Calculated properties

crystal  space group  case  method  remark  result  expt.
Ga₂Al₃Sb₅  Imm2  -  DFT (PBEsol)  -  conduction-band effective mass 0.05 m0  -
InGaAl₂Sb₄  P1  P1 ordered phase, 58% dissimilar pairs  DFT (PBE)  -  energy measured from that of the Cm ordering with an unlike-pair fraction of 46% -0.931 meV/atom  -
CoFe  Cmmm  under biaxial strain of -2% in the (001) plane  revPBE  -  D(E) averaged from about 0.2 eV below to about 0.2 eV above E_F 0.794 states/eV per atom; degree of spin polarisation around E_F -61.84 %; largest atomic spin magnetic moment 2.642 Bohr magnetons; ΔE vs. the undeformed cell 12.01 meV/atom; mean in-plane normal stress in the tension-positive convention -8.057 GPa  unstrained CoFe (Pm-3m): ordered moment = 2.9 μB (for Fe, ordered alloy, neutron diffraction and magnetometer)
cobalt metal  Fm3̄m  -  DFT-LDA  -  D(E) averaged from about 0.2 eV below to about 0.2 eV above E_F 1.108 states/eV per atom; average electron speed at the Fermi level 3.839 10⁵ m/s; degree of spin polarisation around E_F -71.54 %; Hill shear modulus 132.9 GPa; Young's modulus E in the Hill approximation 343.3 GPa; elastic stiffness coefficient c11 382.0 GPa  Young's modulus = 199.7 GPa (β (fcc), 298 K), C11 = 225 GPa (298 K); Co (P63/mmc): shear modulus = 80 GPa (298 K)
CsCu₂Br₃  Cmcm  at a pressure of 1 GPa  PET-OMAD-S (machine-learned potential)  -  average volume per atom 26.3 Å^3/atom  CsCu2Br3 (Cmcm) at ambient pressure: volume = 29.52 Å³/atom (diffraction)
PtNiGeSi  P2₁  -0.75% [100] uniaxial strain  DFT-LDA  -  D(E) averaged from about 0.2 eV below to about 0.2 eV above E_F 0.392 states/eV per atom; ΔE vs. the undeformed cell 0.322 meV/atom; σ (uniaxial, tension positive) -0.747 GPa  -
GeBi₂SeTe₃  -  2D slab  PBE0@PBE  doubtful  E_vac − E_VBM 5.72 eV  -
AlB₃N₂P₂  Imm2  -  GFN1-xTB (tight binding)  doubtful: it relaxed to a cell whose proportions differ from the given one's by over 8%  calculated band-gap energy 0.66 eV  -
Mg₃Zn₅S₈  Pm  -  MACE-MPA-0 (machine-learned potential)  -  average volume per atom 21.3 Å^3/atom  -
Ga₃TeSe₂  Cm  under biaxial strain of -3.6% in the (001) plane  PBE+D3(BJ)  -  conduction-band effective mass 0.25 m0  -
GeSi₃  R3  -  GFN1-xTB (tight binding)  -  average volume per atom 22.6 Å^3/atom  -
Al₅BN₃P₃  Cm  -  DFT (PBE)  -  enthalpy of formation -0.51 eV/atom  -
calcium digermanide  Cmmm  -  DFT-LDA  -  D(E) averaged from about 0.2 eV below to about 0.2 eV above E_F 0.384 states/eV per atom; energy relative to the R3̄m phase 105.8 meV/atom  -
ZnSnN2  F-43m  -  PET-OMAD-S (machine-learned potential)  -  Hill shear modulus 59.68 GPa; Young's modulus E in the Hill approximation 156.0 GPa; max. Γ phonon freq. (computed cell) 613.1 1/cm; energy relative to the R3m ordering 7.713 meV/atom  -
Pb2RuSnO6  C2/m  -  MACE-MPA-0 (machine-learned potential)  without LO-TO splitting  highest-frequency Γ mode without LO–TO splitting 602 1/cm  -
GeTiO₃  Amm2  -  DFT (PBE)  without LO-TO splitting  highest-frequency Γ mode without LO–TO splitting 671 1/cm  -
Cr2F5  C2/c  -  DFT (PBE)  -  length of lattice vector a 8.120 Å; lattice parameter b 7.516 Å; unit-cell parameter c 7.211 Å; ρ 3.517 g/cm^3; average nearest-neighbor distance 1.937 Å; cell angle beta (conventional cell) 121.4 degrees  a = 7.773, b = 7.54, c = 7.44 Å (single crystal, 295 K, single-crystal diffraction, on the paper's own axes)
monoclinic hafnium dioxide  -  -  DFT (PBE)  -  conduction-band effective mass 1.29 m0  -
Sn5Si7  P3m1  -0.8% biaxial strain in the (10-10) plane  GFN1-xTB (tight binding)  -  ΔE vs. the undeformed cell 1.151 meV/atom; mean in-plane normal stress in the tension-positive convention -0.893 GPa  -
HfSnSiGeO8  Imm2  -  DFT (r2SCAN)  doubtful: it includes the strain energy of another functional's geometry  enthalpy of formation -2.52 eV/atom  -
antiperovskite Fe3RhN  Pm-3m  +0.5% biaxial strain in the (001) plane  MACE-MPA-0 (machine-learned potential)  -  ΔE vs. the undeformed cell 0.440 meV/atom; mean in-plane normal stress in the tension-positive convention 1.214 GPa  -
MgZnTe₂  P4̄m2  under biaxial strain of +1% in the (001) plane  DFT (PBEsol)  -  static relative permittivity 9.7  -
SrCaFe₂O₆  P4/mmm  -  DFT (PBEsol)  -  calculated band-gap energy 0.00 eV  -
Ti3VSi4  Pmmm  -  RPBE  -  D(E) averaged from about 0.2 eV below to about 0.2 eV above E_F 0.647 states/eV per atom  -
GeBi₂S₂Te₂  R3m  -  rVV10  -  average volume per atom 29.3 Å^3/atom  -
HfSSe  P3m1  -4.5% [0001] uniaxial strain  MACE-MPA-0+D3(BJ) (machine-learned potential)  without LO-TO splitting  highest-frequency Γ mode without LO–TO splitting 311 1/cm  -
gray antimony (Sb)  -  under biaxial strain of -2.4% in the (0001) plane  DFT (r2SCAN)  -  ΔE vs. the undeformed cell 10.54 meV/atom; mean in-plane normal stress in the tension-positive convention -1.994 GPa  -
YInAlN₃  I4mm  at a pressure of 5 GPa  DFT-LDA  -  calculated band-gap energy 0.83 eV  -
lithium zinc antimonide  P4/nmm  -  rSCAN  doubtful  D(E) averaged from about 0.2 eV below to about 0.2 eV above E_F 0.046 states/eV per atom  -
In₄BAs₂Sb₃  R3m  -  DFT (PBE)  -  D(E) averaged from about 0.2 eV below to about 0.2 eV above E_F 0.089 states/eV per atom  -
LaVSe₄  P6̄m2  -  hybrid DFT (HSE06)  -  largest atomic spin magnetic moment 2.187 Bohr magnetons  -
NbZrO₄  P4/mmm  +3.6% [110] uniaxial strain, lateral dimensions fixed  DFT-LDA  -  calculated band-gap energy 0.00 eV  -